Calculated properties

α-SnO in P4/nmm, +2.4% uniaxial strain along [001]
functional: r²SCAN+D3(BJ)
computed energy band gap: 0.18 eV
lab value: unstrained SnO (P4/nmm): band gap 0.7 eV

tetragonal ordered Ta₀.₅Nb₀.₅Al₃ in P4/mmm, -1% biaxial strain in the (001) plane
functional: PBEsol
lattice parameter a: 3.788 angstrom
unit-cell parameter c: 8.568 angstrom
volumetric mass density: 5.886 g/cc
mean nearest-neighbour distance: 2.678 angstrom
shortest Al–X distance (X in the first shell): 2.678 angstrom
d_max from Al to its first coordination shell: 2.863 angstrom

orthorhombic Ta₂IrCo₅ in Amm2, -2.4% biaxial strain in the (010) plane
functional: PBEsol
volume: 11.8 Å^3/atom

orthorhombic iron monoboride in Cmcm
functional: PBEsol
volumetric mass density: 7.139 g/cc
mean nearest-neighbour distance: 1.964 angstrom
lattice parameter a: 2.840 angstrom
b-axis length: 7.399 angstrom
unit-cell parameter c: 2.951 angstrom
average distance from the Fe site to its 7 nearest neighbors: 2.116 angstrom
lab value: a = 2.951, b = 7.564, c = 2.953 Å (powder, X-ray diffraction, on the paper's own axes); FeB (Pnma): density 6.75 g/cm³

trigonal Ti₃Mo₃Al₂C₄ in P3m1, +2% biaxial strain in the (10-10) plane
functional: PBE
density of states within about 0.4 eV of the Fermi energy: 0.459 states/eV per atom
E_strain: 11.59 meV atom⁻¹
avg. in-plane stress (+ = tension): 7.323 GPa

orthorhombic palladium silicide in Pnnm, at 10 GPa
functional: r²SCAN+rVV10
density of states within about 0.4 eV of the Fermi energy: 0.400 states/eV per atom

tetragonal ordered Cd₀.₅Zn₀.₅O in P4/mmm
functional: PBE
remark: doubtful
density of states within about 0.2 eV of the Fermi energy: 0.043 states/eV per atom

trigonal BaSr₂MgSi₂O₈ in P3̄m1
functional: PW91
computed energy band gap: 4.83 eV